When Ag2O3 (silver(III) oxide) (Fdd2) is calculated with HSE, the calculated least direct gap is 1.96 eV. We ran HSE on AgBe3AlO5 (R3m) (temperature: 300) and found that its lattice thermal conductivity along c at 300 K by the Boltzmann equation in HSE06 is 15.67 W/(m K). When PtSnO4 (Cmmm) (temperature: 300) is calculated with Boltzmann equation in the hybrid HSE06, the mean lattice thermal conductivity in HSE06 at 300 K is 55.7 W/(m K), the lattice thermal conductivity in its worst direction at 300 K by the Boltzmann equation in HSE06 is 34.94 W/(m K), the ratio of the best direction's lattice thermal conductivity to the worst's at 300 K by the Boltzmann equation in HSE06 is 2.62, the mean width of the phonons, as a share of their frequency, at 300 K by the Boltzmann equation in HSE06 is 0.52 % and the share of the lattice thermal conductivity that is tunnelling between modes at 300 K by the Boltzmann equation in HSE06 is 0.29 %. We ran GGA-PBEsol on NiP2 (nickel diphosphide) (Pnnm) and found that its bulk modulus is 162 GPa. We ran HSE on YHfONS (P3m1) and found that its calculated least direct gap is 3.65 eV. When Cu2NiGeO4 (C2/m) is calculated with HSE, the largest atomic moment is 1.69 μB, the magnetisation is 0.00 T and the lead of parallel spins over the best other order is -5 meV per magnetic atom. We ran r²SCAN on TiTa4W4Sn (R3m) and found that its magnetic moment is 0.0 μB per atom. When Cs2Pd3HfTe6 (R-3m) is calculated with HSE, the calculated least direct gap is 0.93 eV, the calculated band gap with spin-orbit coupling is 0.64 eV, the density is 6.13 g/cm³ and the energy above competing phases is 47 meV/atom. We ran GGA-PBEsol on Fr2GeO3 (Cmce) and found that its shear modulus is 11 GPa and its Young's modulus is 30 GPa. When a (20-1)-oriented surface of Ta5Nb4Ni28 (C2/m) (non-spin-polarized) is calculated with r²SCAN, the surface energy is 2.9 J/m². When a (10-14)-oriented surface of LuTaP2 (P63/mmc) is calculated with r²SCAN, the work function is 3.9 eV. When Ra7BaPd2Te2 (P3m1) is calculated with r²SCAN+rVV10, the volume is 52 Å³ per atom. We ran r²SCAN on corundum (aluminum oxide) and found that its lattice thermal conductivity along a at 300 K by the Boltzmann equation in r2SCAN is 34.70 W/(m K), its lattice thermal conductivity along b at 300 K by the Boltzmann equation in r2SCAN is 34.70 W/(m K), its lattice thermal conductivity along c at 300 K by the Boltzmann equation in r2SCAN is 38.24 W/(m K), its free path beyond which half of the heat is carried at 300 K by the Boltzmann equation in r2SCAN is 49.8 nm, its mean lattice thermal conductivity with one isotope of each element at 300 K by the Boltzmann equation in r2SCAN is 35.94 W/(m K) and its share of the heat-carrying phonons' scattering that is by four-phonon collisions at 300 K by the Boltzmann equation in r2SCAN is 3.1 %. As measured, it has a thermal conductivity of 35.6 W/(m K) (in the basal plane, 295 K, laser flash) and a thermal conductivity of 0.4 W/(cm K) (sapphire, single crystal, along c, 300 K). We ran r²SCAN on CaScC (R3m) (spin-orbit: if heavy) and found that its resistivity at 300 K of a square wire 8 nm wide in r2SCAN, with any correction for spin-orbit coupling is 40.5 μΩ cm. We ran anisotropic Eliashberg theory in r²SCAN on Y3CO (C2/m) (spin-orbit: if heavy) and found that its superconducting temperature by anisotropic Eliashberg theory in r2SCAN, with any correction for spin-orbit coupling is 0.3 K. When Re7Ir (P63/mmc) is calculated with r²SCAN, the reflectance at 58.4 nm by TDDFT is 49.4 %, the reflectance at 30.4 nm by TDDFT is 0.39 %, the depth of absorption at 58.4 nm by TDDFT is 3.8 nm and the depth of absorption at 30.4 nm by TDDFT is 31.8 nm.